When SiC (P6₃/mmc, #194) is calculated with r²SCAN+D3(BJ), the calculated band gap Eg is 1.39 eV. Experiment gives SiC (4H, P63mc) a band gap of 3.26 eV (below 5 K). We ran PBEsol on L12 Ni3Pt (Pm-3m) and found that its cell volume per atom is 11.7 Å³/atom. When Ge₂Si₅ (R3m, #160) is calculated with PBEsol, the cell volume per atom is 20.7 Å³/atom. When ZrMoN2 (P-6m2) (+1% biaxial strain in the (0001) plane) is calculated with vdW-DF-cx, the N(E) within ~0.2 eV of EF is 0.437 states/eV per atom, the average electron speed at the Fermi level is 4.470 10⁵ m/s, the strain energy is 4.469 meV atom⁻¹ and the average in-plane normal stress (+ tensile, − compressive) is 5.185 GPa. We ran PET-OMat-S (machine-learned potential) on Sr₂NbTiO₆ (P4/mmm, #123) and found that its cell volume per atom is 13.0 Å³/atom. When NbSiC₂ (Pm, #6) (+2.4% biaxial strain in the (001) plane) is calculated with PET-OMAD-S (machine-learned potential), the cell volume per atom is 12.2 Å³/atom. When MnP-type NiSi (Pnma) (at 2 GPa) is calculated with r2SCAN, the calculated band gap Eg is 0.00 eV. In experiments on NiSi (Pnma) at ambient pressure, the band gap is 0 eV (metallic, no gap). When In2AlAsSb2 (Imm2) (-1.5% biaxial strain in the (001) plane) is calculated with LDA (remark: without LO-TO splitting), the highest phonon wavenumber at q = 0 (without LO–TO splitting) is 329 1/cm. We ran SCAN on KNbO3 (Pm-3m) and found that its cell volume per atom is 13.0 Å³/atom. Experiment gives KNbO3 (P4mm) a volume of 12.98 Å³/atom (diffraction). When CuMgS2 (P-4m2) is calculated with PBE, the wavenumber of the lowest-lying optical phonon at the Brillouin zone centre (negative if imaginary) is 99.51 1/cm. When In3Ga2P5 (I-4m2) (-2.4% uniaxial strain along [100]) is calculated with PBE, the CBM effective mass is 0.06 m0. We ran PET-OMat-S (machine-learned potential) on Sc₃GaO₆ (R3, #146) and found that its cell volume per atom is 11.5 Å³/atom. When Ta₂CSi (Pmmn, #59) (at 12 GPa) is calculated with PBEsol, the N(E) within ~0.2 eV of EF is 0.516 states/eV per atom. When ordered Cd₀.₂₅Hg₀.₇₅S₀.₇₅Te₀.₂₅ (Pmm2, #25) is calculated with r2SCAN (remark: doubtful: it includes the strain energy of another functional's geometry), the ΔEf is -0.14 eV/atom. We ran r2SCAN on RbFe₂F₇ (Cmmm, #65) and found that its magnetic moment is 0.00 μB/atom. We ran PET-MAD-S 1.6 (machine-learned potential) on ordered AlP₀.₅As₀.₂₅Sb₀.₂₅ (Pmm2, #25) (+1% uniaxial strain along [100]) and found that its strain energy is 0.697 meV atom⁻¹ and its axial stress under uniaxial loading (tensile positive) is 0.961 GPa. We ran LDA on In4Te2SeS (Fmm2) (+1% biaxial strain in the (010) plane) and found that its strain energy is 1.172 meV atom⁻¹ and its average in-plane normal stress (+ tensile, − compressive) is 0.676 GPa. When LiLaCrO4 (P4/nmm) is calculated with PBE+U, the ΔEf is -2.75 eV/atom. When ordered Sn₀.₁₂₅Ge₀.₆₂₅Si₀.₂₅ (P3m1, #156) (-1% uniaxial strain along [0001]) is calculated with PET-OMat-S (machine-learned potential), the cell volume per atom is 24.2 Å³/atom. We ran GLLB-SC on YGa2AlN4 (Pm) (-1.6% biaxial strain in the (001) plane) and found that its calculated minimum direct band gap is 3.655 eV. When Ti₂N₂O (Cmc2₁, #36) (+1.5% biaxial strain in the (010) plane, other dimensions held) is calculated with PBEsol (remark: doubtful), the direction-averaged hole mass mh (harmonic mean) is 1.736 m0. We ran rev-vdW-DF2 on hcp Pd (P63/mmc) (-1% biaxial strain in the (10-10) plane) and found that its cell volume per atom is 15.1 Å³/atom. Experimentally, unstrained Pd (Fm-3m) has a volume of 14.71 Å³/atom (diffraction). We ran LDA on InCuO (Cmme, #67) and found that its N(E) within ~0.4 eV of EF is 0.173 states/eV per atom. When Pd₂Co₃ (R3̄m, #166) is calculated with revPBE (remark: doubtful: it includes the strain energy of another functional's geometry), the ΔEf is 0.12 eV/atom. We ran PBEsol on Hg₂NI (R3m, #160) (at 2 GPa) and found that its cell volume per atom is 23.9 Å³/atom. When Y3In2N5 (R-3m) is calculated with PBE, the ρ is 6.705 g/cc, the mean nearest-neighbour distance is 2.407 Å, the unit cell dimension a is 3.450 Å, the lattice constant c is 40.83 Å and the average distance from the Y site to its 6 nearest neighbors is 2.418 Å. When NaFeNb2O6 (P4/mmm) (on the lattice of NaScNb2O6) is calculated with PBE, the N(E) within ~0.2 eV of EF is 0.600 states/eV per atom, the DOS spin polarization near EF is -73.39 % and the highest spin moment of any atom is 3.253 μB. When Zr₂WHfSi₄ (Pm, #6) is calculated with PBE, the N(E) within ~0.2 eV of EF is 0.490 states/eV per atom. When Ta₃W₂Al₅ (P4/mmm, #123) is calculated with MACE-MPA-0 (machine-learned potential), the C11 is 364.5 GPa, the C12 is 160.1 GPa, the C13 is 148.7 GPa, the C33 is 247.1 GPa and the C44 is 85.44 GPa. We ran Tersoff (force field) on ordered Si₀.₅Ge₀.₅ (P6₃/mmc, #194) (-2.4% uniaxial strain along [11-20]) and found that its wavenumber of the lowest-lying optical phonon at the Brillouin zone centre (negative if imaginary) is 76.70 1/cm. We ran vdW-DF-cx on Ta2NbPC2 (Pm) and found that its N(E) within ~0.2 eV of EF is 0.578 states/eV per atom. When FeRu (Pm3̄m, #221) is calculated with PBE, the N(E) within ~0.4 eV of EF is 0.944 states/eV per atom and the highest spin moment of any atom is 2.507 μB.